Calculated properties

Formula	Symmetry	System	Theory	Remark	Result	measured
wurtzite indium monoarsenide	-	+3% [0001] uniaxial strain, lateral dimensions fixed	optB88-vdW	-	calculated E_gap 0.00 eV	InAs (wurtzite, P63mc): band gap = 0.44 eV (nanostructure, 300 K, polarized photocurrent spectroscopy)
trigonal Co2MgF6	P-31m, trigonal	-	mTASK	-	total magnetic moment per atom 0.67 μB/atom	-
tetragonal Ni9Pt2Ge	P4/mmm, tetragonal	-	r²SCAN	-	total magnetic moment per atom 0.51 μB/atom	-
triclinic MoTaTi2C3	P-1, triclinic	P-1 site ordering, fraction of unlike pairs = 60%	WC	-	electronic DOS in a window of about ±0.4 eV centered on the Fermi energy 0.420 states/eV per atom	-
Sb7AlN4P4	P3m1	on the lattice of In7AlN4P4	LDA	-	calculated E_gap 0.00 eV	-
trigonal sodium hexafluorostannate(IV)	P-31m, trigonal	-	GGA-PBEsol	-	total (electronic + ionic) dielectric constant 5.1	-
trigonal LuSc3La2O9	P3m1, trigonal	lattice fixed to that of La2Y3LuO9	BEEF-vdW	-	calculated E_gap 3.10 eV	-
tetragonal PbSiN2	I-42d, tetragonal	-	MACE-MPA-0 (machine-learned potential)	doubtful: it relaxed to a cell whose proportions differ from the given one's by over 8%	atomic volume 13.7 A^3/atom	-
Ca3GeO5	P-43m	on the lattice of Sr3GeO5	rSCAN	doubtful	m_h* (harmonic average over directions) 2.665 m_0	-
cubic CoFe3N4	P-43m, cubic	-	WC	-	electronic DOS in a window of about ±0.2 eV centered on the Fermi energy 0.539 states/eV per atom	-
hexagonal GaAuTi	P-6m2, hexagonal	-	AM05	-	heat of formation -0.47 eV per atom	-
monoclinic Au5Ir	C2/m, monoclinic	-	N12	-	atomic volume 16.8 A^3/atom	-
hexagonal Nb2SrBa3O9	P63/mmc, hexagonal	biaxially strained by +1% in the (0001) plane	SevenNet-l3i5 (machine-learned potential)	-	E(ε) − E(0) 1.676 meV per atom; mean in-plane normal stress in the tension-positive convention 1.539 GPa	-
delafossite YCuO2	R-3m	+2.4% biaxial strain in the (10-10) plane	GGA-PBEsol	-	calculated E_gap 2.45 eV	unstrained YCuO2 (phase not stated): optical gap = 3.5 eV
trigonal InHgTeI	P3m1, trigonal	-	LDA	-	electron effective mass 0.11 m_0	-
3C-metallic silver	-	biaxially strained by +1.5% in the (110) plane	WC	-	electronic DOS in a window of about ±0.2 eV centered on the Fermi energy 0.273 states/eV per atom; mean Fermi speed 13.94 10⁵ m/s	-